{"compound": "AuSi2P3", "space_group": "Cc", "method": "HSEsol", "net magnetic moment μ [μB/atom]": 0.0}
{"compound": "Li4BaSe3", "space_group": "R-3m", "system": "temperature: 300, bands: hse06, carriers: holes, doping: 19", "method": "derived from HSE06 and from r2SCAN's bands fitted to HSE06's (with spin-orbit coupling)", "calculated band gap with SOC [eV]": 3.08}
{"compound": "AgPd2Al5O10H2", "space_group": "R-3m", "method": "r²SCAN", "photon-energy span of the hyperbolic band [eV]": 0.66, "CIELAB chroma": 2, "L*": 42, "b* component in CIE L*a*b* color space": -2, "smallest principal plasma frequency ħω_p [eV]": 0.00, "solar absorptance α_s (flat surface) [%]": 76}
{"compound": "moncheite (platinum ditelluride)", "method": "r2SCAN, from the Fermi surface", "direction-averaged plasma frequency [eV]": 4.31, "measured": "plasma energy = 3.43 eV (in the basal plane, at 10 K, from infrared reflectivity, on a single crystal)"}
{"compound": "Sc3Nb4C3N4", "space_group": "R-3m", "method": "PBEsol", "formation energy [eV atom⁻¹]": -1.4}
{"compound": "CrWO4", "space_group": "C2/m", "system": "temperature: 300", "method": "Boltzmann equation in r2SCAN", "remark": "without scattering by spins", "isotropic average of the lattice thermal conductivity tensor at 300 K (Boltzmann transport, r2SCAN meta-GGA) [W/m-K]": 35.86, "κ_lat along the lowest-conductivity axis (T = 300 K, BTE, r²SCAN) [W/m-K]": 24.92, "r2SCAN Boltzmann-transport lattice thermal conductivity anisotropy (highest/lowest direction) at 300 K": 2.07}
{"compound": "B2 VRu", "system": "start: PBEsol", "method": "G0W0@PBEsol", "G0W0/PBEsol hot-electron lifetime at 2 eV [fs]": 1.8, "electron inelastic mean free path at 2 eV (G0W0 on top of PBEsol) [nm]": 0.8, "τ_h at 2 eV (G₀W₀, PBEsol starting point) [fs]": 9.3, "hole IMFP at 2 eV from PBEsol-based G0W0 [nm]": 4.7, "electron inelastic mean free path at 5 eV (G0W0 on top of PBEsol) [nm]": 1.2}
{"compound": "ZnBeGe2N4", "space_group": "I-4", "method": "r²SCAN", "mass per unit volume [g cm⁻³]": 5.59, "E_hull (compound itself excluded from the hull) [meV atom⁻¹]": 38, "atomization energy per atom [eV atom⁻¹]": 4.54}
{"compound": "Ti2Mo9Tc", "space_group": "P-3m1", "method": "r²SCAN", "mean atomic volume [Å³ per atom]": 16}
{"compound": "Mg2Hf2(CN2)3N2", "space_group": "R-3m", "method": "HSE06", "calculated smallest direct band-gap energy E_g,dir [eV]": 4.16}
{"compound": "TiTa2Re2(001) slab", "space_group": "I4/mmm", "method": "PBEsol", "work function [eV]": 4.2}
{"compound": "Dy6MgSc2HfS14", "space_group": "Pm", "method": "r2SCAN+rVV10", "formation energy [eV atom⁻¹]": -2.3}
{"compound": "ordered Cd0.75Zn0.25S", "space_group": "P6_3mc", "method": "G0W0@r2SCAN (with r2SCAN's spin-orbit coupling added)", "calculated G0W0+SOC direct band gap [eV]": 2.65, "calculated G₀W₀+SOC gap difference E_g(direct) − E_g(fundamental) [eV]": 0.00}
{"compound": "V2CrMnSi", "space_group": "P212121", "method": "r²SCAN", "bulk modulus [GPa]": 100}
{"compound": "ScNb4C4N", "space_group": "I4/mmm", "system": "spin-orbit: if heavy", "method": "isotropic Eliashberg theory in r2SCAN", "superconducting critical temperature T_c from the isotropic Eliashberg equations [K]": 14.1}
{"compound": "Al2Ta6O11", "space_group": "P-3m1", "method": "r²SCAN", "shear modulus [GPa]": 108, "Young's modulus of elasticity [GPa]": 280}
{"compound": "Ca2SmTaO6", "space_group": "P21", "system": "temperature: 300", "method": "r²SCAN", "phonon thermal conductivity along the c axis at 300 K from r2SCAN Boltzmann transport calculations [W/m-K]": 1.82}
{"compound": "Na6LiSc14As7S14(3-1-24) slab", "space_group": "R3", "method": "r2SCAN+rVV10", "surface energy [J m⁻²]": 0.8}
{"compound": "Y4Zr3O12", "space_group": "C2/m", "system": "(11-1) surface", "method": "r²SCAN", "surface energy [J m⁻²]": 0.9}
{"compound": "NaFeS2(101) slab", "space_group": "I-42d", "method": "r²SCAN", "remark": "may be polar", "surface energy [J m⁻²]": 0.6}
{"compound": "La2FeN2", "space_group": "I4/mmm", "method": "r²SCAN", "remark": "the magnetic order is undecided", "largest atomic magnetic moment [μB]": 2.38, "saturation magnetisation μ_0M_s [T]": 0.00, "absolute spin polarisation at the Fermi level [%]": 0.00, "FM stabilisation energy against the most favourable competing order [meV per magnetic atom]": -1}
{"compound": "Os4GaSi3", "space_group": "P4/mmm", "method": "PBEsol", "formation energy [eV atom⁻¹]": -0.3}
{"compound": "LiCaAsO4", "space_group": "P31c", "method": "r²SCAN", "mean atomic volume [Å³ per atom]": 13}
{"compound": "Ti2CoCu", "space_group": "Fm-3m", "method": "r²SCAN", "mean linear thermal expansion coefficient at 300 K within the full quasi-harmonic approximation (r2SCAN) [ppm/°C]": 9.0, "percentage of the positive CTE contribution offset by negative-Grüneisen modes at 300 K (r2SCAN) [%]": 0.00, "high-temperature α_V·B_T (r2SCAN estimate) [MPa/K]": 3.95}
{"compound": "Bi2MoO6", "space_group": "Pca2_1", "method": "r²SCAN", "mass per unit volume [g cm⁻³]": 8.08, "E_hull (compound itself excluded from the hull) [meV atom⁻¹]": -18, "atomization energy per atom [eV atom⁻¹]": 4.77, "measured": "density = 8.26 g/cm³ (γ, observed density)"}
{"compound": "Zn4BiSb7", "space_group": "P2_1", "system": "temperature: 600, bands: hse06, carriers: electrons, doping: 19", "method": "strained cells' stresses (r2SCAN+rVV10)", "P-wave modulus (AMSET input) [GPa]": 76}
{"compound": "ordered Mg0.5Hg0.25Zn0.25Te", "space_group": "I-4", "method": "r²SCAN", "ε_elec from r2SCAN": 6.89}
{"compound": "Ac2Be2O5", "space_group": "C2/c", "method": "r²SCAN", "static dielectric constant": 34}
{"compound": "Sr3Nb3Mo4S14F3", "space_group": "P1", "system": "compare: mixture", "method": "RPBE", "volume V from the Hammer–Hansen–Nørskov functional (RPBE) [Å³ per atom]": 21.18, "E_form (GGA-RPBE) [eV atom⁻¹]": -1.515}
{"compound": "CaLa2CeN4(31-1) slab", "space_group": "C2/m", "method": "r²SCAN", "surface energy [J m⁻²]": 0.7}
{"compound": "WAlB", "space_group": "Cmcm", "method": "r2SCAN+rVV10", "shear modulus [GPa]": 163, "Young's modulus of elasticity [GPa]": 401}
{"compound": "Sc2Ni20ZnB6", "space_group": "Fm-3m", "method": "r²SCAN", "mean atomic volume [Å³ per atom]": 10}